DFT results

Formula & Symmetry & Theory & B_0 [GPa] & experimental value \\
\hline
Pt3Y7 & P6_3mc, no. 186 & r2SCAN & 63 & - \\
CdAlBiTe & Pmn21 & r2SCAN+rVV10 & 44 & - \\
CdMnSn2O6 & R3 & r2SCAN & 155 & - \\
GaNiLa3 & Pmc2_1, no. 26 & r2SCAN & 48 & - \\
Na2SnB2O6 & R-3, no. 148 & r2SCAN & 94 & - \\
HgMgSeS & P3m1, no. 156 & r2SCAN+rVV10 & 56 & - \\
FeTe6O13 & R-3, no. 148 & r2SCAN+U & 46 & - \\
TlPd5P & P4/mmm, no. 123 & r2SCAN & 161 & - \\
Zn2HgMg2Se5 & Cmc2_1, no. 36 & r2SCAN+rVV10 & 57 & - \\
Ni3Li2F8 & C2/m, no. 12 & r2SCAN+U & 63 & - \\
Zn4AuPt2 & Cmmm, no. 65 & r2SCAN & 145 & - \\
Zr2CAs & P6_3/mmc, no. 194 & r2SCAN & 170 & - \\
half-Heusler MnNiSb & F-43m & r2SCAN & 111 & - \\
Pr3TlO6 & Ia-3, no. 206 & r2SCAN & 121 & - \\
Al4Co2Mn & R-3m, no. 166 & r2SCAN & 145 & - \\
VTa2C3 & P-3m1, no. 164 & r2SCAN & 298 & - \\
AlSiTe & R-3m, no. 166 & r2SCAN+rVV10 & 34 & - \\
Zr2HfC3 & P-3m1, no. 164 & r2SCAN & 235 & - \\
AlYN2 & Pna2_1, no. 33 & r2SCAN & 155 & - \\
Y2MoO6 & C2/c & r2SCAN & 126 & - \\
Ga9Ni2Sc3 & Immm, no. 71 & r2SCAN & 98 & - \\
PbYbLi & P-6m2, no. 187 & r2SCAN & 39 & - \\
CeFe2Al8 & Pbam & r2SCAN & 92 & - \\
Co2Zr6N & P2_1/c, no. 14 & r2SCAN & 131 & - \\
ZnPd9Sb2 & P4/mmm, no. 123 & r2SCAN & 165 & - \\
olivine-type SnMg2S4 & - & r2SCAN & 55 & - \\
Al9Ni4Y11 & Cmmm, no. 65 & r2SCAN & 74 & - \\
Y3RbTe4 & P6_3/mmc, no. 194 & r2SCAN+rVV10 & 44 & - \\
Tm4B6O15 & C2/c, no. 15 & r2SCAN & 174 & - \\
defect chalcopyrite ZnGa2Te4 & I-4 & r2SCAN & 35 & ZnGa2Te4 (alloy, I-42m): bulk modulus = 39.8 GPa (295 K, diamond-anvil X-ray diffraction to 12.1 GPa) \\
CdCaF4 & P4/mmm, no. 123 & r2SCAN+rVV10 & 105 & - \\
Zn2Zr4O & P4/mmm, no. 123 & r2SCAN & 128 & - \\